DFT results

the study of a defect in HSE06 (with r²SCAN+rVV10's lattice and size correction) gives a tellurium vacancy (VTe) in SiTeS in No. 2 a defect's acceptor level by HSE06, above the valence-band top of 2.29 eV and a defect's deepest level by HSE06, from the nearer band edge of 0.25 eV.
r²SCANh predicts that IrSiPo in No. 14 has a formation energy of -0.46 eV per atom.
r²SCAN+rVV10 gives kagome metal CsTi₃Bi₅ a density of 8.07 g/cm³, a cohesive energy of 3.53 eV/atom and a states at Fermi level of 0.514 per eV per atom.
r²SCAN gives lithium perrhenate in No. 110 a magnetic moment of 0.00 μB per atom.
HSE06, of the electrons alone, at long wavelengths gives thulium hafnate in No. 40 a birefringence of 0.043 and a refractive index of 1.990.
r²SCAN predicts that CaZr₂₀Nb₆N₂₇ in No. 12 has a magnetic moment of 0.00 μB per atom.
r²SCAN+rVV10 predicts that In₂BiTe in No. 166 has a density of 7.90 g/cm³, an energy above competing phases of 48 meV/atom, a cohesive energy of 2.78 eV/atom and a states at Fermi level of 0.35 per eV per atom.
a learned potential, on a structure that the potential relaxed and DFT didn't gives Mg₅Rh₆As₆ in No. 229 a volume by a learned potential, on a structure that it relaxed and DFT didn't of 16.04 Å³ per atom, a formation energy by a learned potential, on a structure that it relaxed and DFT didn't of -0.673 eV per atom and an energy above rivals by a learned potential, on a structure that it relaxed and DFT didn't of 40 meV per atom.
r²SCAN gives NaCa5Nb6O19 in P21 a formation energy of -3.06 eV per atom.
r²SCAN gives PtCd₃ in No. 221 a bulk modulus of 109 GPa.
r²SCAN gives KCa₂La₂Fe₂TiSbO₁₂ in No. 2 a formation energy of -2.75 eV per atom.
r²SCAN gives the (001) surface of NiPd2Pt2 in I4/mmm a surface energy of 1.75 J/m².
r²SCAN predicts that the Ti₂Co₃Si (213̄0) surface in No. 194 has a surface energy of 2.70 J/m².
In experiments on BiOI (P4/nmm), the volume is 24.34 Å³/atom (295 K, diffraction). r²SCAN+D4 predicts that tetragonal bismuthyl iodide in No. 129 has a volume of 24.9 Å³ per atom.
r²SCAN predicts that the molybdenum disilicide (102) surface in No. 62 (slab: large) has an adsorption energy of C by r2SCAN of 2.03 eV, an adsorption energy of O by r2SCAN of -1.05 eV and an adsorption energy of C less that of O by r2SCAN of 3.08 eV.
G0W0@r²SCAN gives Cs₃BSe₃ in No. 167 a calculated band gap by G0W0 of 3.90 eV.
RPBE gives the MnCr₂O₆ (101) surface in No. 136 (slab: large) an adsorption energy of O by RPBE of 2.03 eV, an adsorption energy of OH by RPBE of 1.00 eV and an adsorption energy of O less that of OH by RPBE of 1.03 eV.
Experimentally, ZrW2O8 (P213) has a bulk modulus of 75.5 GPa (alpha, cubic, single crystal, 300 K, pulse-echo ultrasound). r²SCAN+rVV10 gives zirconium tungstate in No. 198 a bulk modulus of 101 GPa.
r²SCAN predicts that the MgSc₈(SH)₆Se₂S₈ (001) surface in No. 5 has a surface energy of 0.40 J/m².
r²SCAN gives Nd₂CuInS₅ in No. 62 a formation energy of -1.62 eV per atom.
r²SCAN predicts that LuPuO₄ in No. 166 has a mean linear thermal expansion at 300 K in the full quasi-harmonic approximation by r2SCAN of 9.2 10⁻⁶/K and a share of the positive part of the expansion at 300 K that modes with a negative Grüneisen parameter cancel, by r2SCAN of 0.00 %.
When TiO2 (phase not stated) is measured, the Young's modulus is 290 GPa (ceramic). When TiO2 (rutile, P42/mnm) is measured, the shear modulus is 112.4 GPa (298 K, isotropic average). r²SCAN gives titania in No. 12 a shear modulus of 64 GPa and a Young's modulus of 174 GPa.
GGA-PBEsol gives the LaCuSb₂ (111) surface in No. 129 a work function of 3.77 eV.
r²SCAN gives the Ba₄Sb₂Te (100) surface in No. 122 a surface energy of 0.49 J/m².
HSE06 predicts that Co₅MnAu₆O₁₂ in No. 12 has a density of 10.71 g/cm³ and an energy above competing phases of 36 meV/atom.
r²SCAN gives Tl₂PuO₄ in No. 55 (remark: the magnetic order is undecided) a magnetic moment of 0.29 μB per atom.
r²SCAN+rVV10 gives the Sr₃Pt₂ (101̄0) surface in No. 148 a work function of 2.81 eV.
r²SCAN predicts that ZnMoO4 in I-4 has an electronic permittivity by r2SCAN of 2.39.
r²SCAN predicts that Pd₂Cu₉Au₂Zn₃Sb₂ in No. 139 has a magnetic moment of 0.00 μB per atom.
r²SCAN gives CsBiMoO₅ in No. 13 a shear modulus of 9 GPa and a Young's modulus of 22 GPa.
r²SCAN+rVV10 predicts that a neutral tellurium vacancy (VTe) in MgInAsTe in No. 31 has a change of the net moment by a vacancy of 0.00 μB.
HSE06 predicts that Ti4SnO10 in P-1 has a calculated least direct gap of 3.52 eV, a calculated band gap with spin-orbit coupling of 3.52 eV, a density of 4.87 g/cm³ and an energy above competing phases of 43 meV/atom.